Task: estimate the HSE result for Mg2AsCl in P4/mmm.
Answer: calculated bandgap energy 0.30 eV

Task: estimate the r²SCAN result for MgCd<sub>3</sub>SeTe<sub>3</sub> in P3m1, No. 156.
Answer: formation energy per atom -0.72 eV per atom

Q: What does PBEsol on HSE06 bands + SOC give for HfPtSi in F-43m (-2% uniaxial strain along [001])?
A: The one-third of the trace of the electron mobility tensor at 300 K is 56.95 cm2/V·s, the μ<sub>n</sub> (∥ stress, 300 K) is 41.47 cm2/V·s, the mean electron mobility transverse to the applied stress at 300 K is 64.69 cm2/V·s, the direction-averaged hole drift mobility at 300 K is 181.8 cm2/V·s, the hole mobility parallel to the applied stress at 300 K is 200.5 cm2/V·s and the mean hole mobility transverse to the applied stress at 300 K is 172.4 cm2/V·s.

Experimentally, unstrained ScCuO2 (3-layer polytype, R-3m) has an optical gap of 3.88 eV (powder, UV-vis absorption spectra).
Q: What does r²SCAN give for hexagonal delafossite ScCuO<sub>2</sub> (-2% uniaxial strain along [1-100])?
A: The calculated E<sub>g</sub> (direct) is 2.553 eV.

Task: estimate the GGA-PBEsol result for Sc<sub>3</sub>Hf<sub>2</sub>AlRh<sub>6</sub> intermetallic in Immm, No. 71 (-2.4% biaxial strain in the (010) plane) (remark: without LO-TO splitting).
Answer: ω<sub>max</sub>(Γ) 282 1/cm

Q: What does GGA-PBEsol give for titanium rhodium telluride (Ti<sub>6</sub>RhTe<sub>2</sub>) in P-62m, No. 189 (remark: without LO-TO splitting)?
A: The ω<sub>max</sub>(Γ) is 305 1/cm.

Task: estimate the AM05 result for potassium scandium bismuth telluride (K<sub>2</sub>ScBiTe<sub>4</sub>) in P2/m, No. 10.
Answer: formation energy per atom -0.91 eV per atom

Task: estimate the GGA-PBEsol result for KGeP in P6<sub>3</sub>mc, No. 186.
Answer: mean atomic volume 24.5 Å³ per atom

Q: What does GGA-PBEsol give for potassium gallium hydride (K<sub>2</sub>GaH<sub>5</sub>) in P4/mmm, No. 123?
A: The hole conductivity effective mass (directional harmonic mean) is 0.661 mₑ, the isotropic shear modulus μ (Hill approximation) is 15.28 GPa, the Hill Young's modulus E<sub>H</sub> is 37.03 GPa, the single-crystal elastic constant C11 is 42.89 GPa and the single-crystal elastic constant C12 is 1.29 GPa.

Task: estimate the LDA result for PtNi<sub>2</sub>Al<sub>3</sub> intermetallic in P4/mmm, No. 123.
Answer: formation energy per atom -0.79 eV per atom

Task: estimate the r²SCAN result for lithium silver titanium selenide (Li<sub>2</sub>Ag<sub>2</sub>TiSe<sub>4</sub>) in C222, No. 21.
Answer: hole conductivity effective mass (directional harmonic mean) 0.657 mₑ

Task: estimate the LDA result for TiMnCoSn intermetallic in F-43m, No. 216.
Answer: near-Fermi-level density of states (DOS, window half-width ≈ 0.2 eV) 0.306 states/eV per atom and mean carrier speed at the Fermi energy 1.599 10⁵ m/s

Q: What does r²SCAN+rVV10+SOC give for SrCdZn<sub>2</sub>Sn intermetallic in Imm2, No. 44?
A: The mean atomic volume is 23.1 Å³ per atom.

Task: estimate the optB86b-vdW result for lithium magnesium gold selenide (LiMgAuSe<sub>2</sub>) in Pccm, No. 49.
Answer: formation energy per atom -0.87 eV per atom

Task: estimate the GGA-PBEsol result for sodium silver gold fluoride (Na<sub>3</sub>Ag<sub>2</sub>AuF<sub>6</sub>) in C2/m, No. 12.
Answer: lowest optical-branch frequency at the BZ center (negative for an imaginary mode) 29.64 1/cm, average high-frequency dielectric constant 3.505 and direction-averaged n(0) 1.872

Task: estimate the HSE06+BSE result for Li<sub>6</sub>NBr<sub>3</sub> in P-3m1, No. 164 (on the lattice of Li6NCl3).
Answer: E<sub>B</sub> of the lowest-lying direct exciton 0.588 eV, lowest optically allowed excitonic transition energy 3.138 eV and n(589 nm) with excitonic effects 2.151